First-principles data

Crystal	Symmetry	Case	Method	Result	experiment
La2Pd2In	No. 127	-	r2SCAN	bulk modulus 75 GPa	bulk modulus = 48 GPa (linear compressibilities under hydrostatic pressure)
TiNbMoAl2	No. 2	+2% uniaxial deformation along [001]	PBEsol	volume 16 Å^3/atom	-